compound  space group  system  method  result  experiment
rhombohedral Mn5Ni10In4Sb  R-3m  -  GGA-PBE  net magnetic moment 1.05 μB per atom  -
MgZnO2  R-3m  -2% uniaxial strain along [0001]  GGA-PBEsol  volume 9.4 Å³ per atom  -
orthorhombic Sn4Ge3Si3  Imm2  -0.75% uniaxial deformation along [001]  GGA-PBE  energy relative to the unstrained cell 0.323 meV/atom; uniaxial stress, positive in tension -0.488 GPa  -
tetragonal SnGe3  P-4m2  +2% (110) biaxial strain  r²SCAN  volume 26.4 Å³ per atom  -
orthorhombic CoNi2Si6  Immm  P = 5 GPa  GGA-PBEsol  volume 12.4 Å³ per atom  -
monoclinic CuAl3  C2/m  +1.2% uniaxial deformation along [100]  GGA-PBEsol  lowest optical phonon at the zone centre (negative if imaginary) 97.05 cm⁻¹  -
Rh  Fm-3m  -  PW91  volume 14.1 Å³ per atom  volume = 13.75 Å³/atom (diffraction)
CoTa2O6  C2/m  -2.4% biaxial strain in the (001) plane  PBEsol+U  largest spin moment on one atom 2.723 μB  -